First-principles data

GdB6 [Pm-3m] | HSEsol | computed band gap: 0.00 eV
NaYbP<sub>2</sub>S<sub>6</sub> [P-1] | DFT (PBE) | volume: 23.4 Å³ per atom
PtTe [R-3m] | AM05 | volume: 22.7 Å³ per atom; vs experimental value: volume 22.65 Å³/atom (diffraction)
hexagonal close-packed Lu | PBEsol, Reuss's bound at 300 K, on the crystal relaxed again in that | bulk modulus: 48 GPa; vs experimental value: bulk modulus 47.6 GPa (hcp, 300 K)
BaH2 [Pnma] | HSE06+D3 | computed band gap: 3.71 eV
chalcopyrite AgAlS<sub>2</sub> | DFT (PBE) | lattice constant a: 5.741 Å | lattice constant c: 10.512 Å; vs experimental value: a = 5.695, c = 10.26 Å (chalcopyrite)
CoPS<sub>3</sub> [C2/m] | HSE06+D3 (remark: D3 may have made this false) | formation energy: -0.56 eV per atom
CuF [F-43m] | rev-vdW-DF2 | formation energy: -0.85 eV per atom